At the r2SCAN+D3(BJ) level, NbMoS3Se in P3m1 (at 1.5 GPa) shows an a-axis lattice constant of 3.267 Å, a unit-cell parameter c of 24.25 Å, a calculated density of 5.393 g/cm^3, a mean NN distance of 2.449 Å, a minimum first-shell coordination distance d_min of S of 2.408 Å and a maximum first-shell bond length around sulfur of 2.454 Å. At the r2SCAN+D3(BJ) level, PbHgS2 in R3m shows an a-axis lattice constant of 3.966 Å, a unit-cell parameter c of 20.62 Å, a calculated density of 8.371 g/cm^3, a mean NN distance of 2.804 Å, a minimum first-shell coordination distance d_min of S of 2.725 Å and a maximum first-shell bond length around sulfur of 2.975 Å. At the GGA-PBE level, YRe2SiC in Cmcm (-1% biaxial strain in the (001) plane) shows an a-axis lattice constant of 3.907 Å, a lattice constant b of 10.79 Å, a unit-cell parameter c of 7.349 Å, a calculated density of 10.75 g/cm^3, a mean NN distance of 2.200 Å and a minimum first-shell coordination distance d_min of Re of 1.934 Å. At the GGA-PBEsol level, Ni3Ag3GaBi in Pmm2 (at 2.5 GPa) shows an a-axis lattice constant of 3.930 Å, a lattice constant b of 5.525 Å, a unit-cell parameter c of 5.742 Å, a calculated density of 10.37 g/cm^3, a mean NN distance of 2.555 Å and a minimum first-shell coordination distance d_min of Ag of 2.625 Å. According to GGA-PBE, CoZnO2 in P3m1 (remark: not the ground state) has an a-axis lattice constant of 3.241 Å, a unit-cell parameter c of 5.310 Å, a calculated density of 5.375 g/cm^3, a mean NN distance of 1.983 Å, a minimum first-shell coordination distance d_min of O of 1.980 Å and a maximum first-shell bond length around oxygen of 2.006 Å. At the GGA-PBE level, Lu5Ni2In4 in Pbam shows an a-axis lattice constant of 7.837 Å, a lattice constant b of 17.62 Å and a unit-cell parameter c of 3.543 Å. According to GGA-PBE, VCoSi in Pnma (-0.5% biaxial strain in the (001) plane) has an a-axis lattice constant of 5.927 Å, a lattice constant b of 3.534 Å, a unit-cell parameter c of 6.852 Å, a calculated density of 6.384 g/cm^3, a mean NN distance of 2.329 Å and a minimum first-shell coordination distance d_min of Co of 2.241 Å. In experiments on VCoSi (Pnma), a = 5.954, b = 3.596, c = 6.856 Å (293 K, diffraction, on the paper's own axes). According to GGA-PBE, PrCuMnBi2 in P4/nmm has an a-axis lattice constant of 4.645 Å and a unit-cell parameter c of 11.44 Å.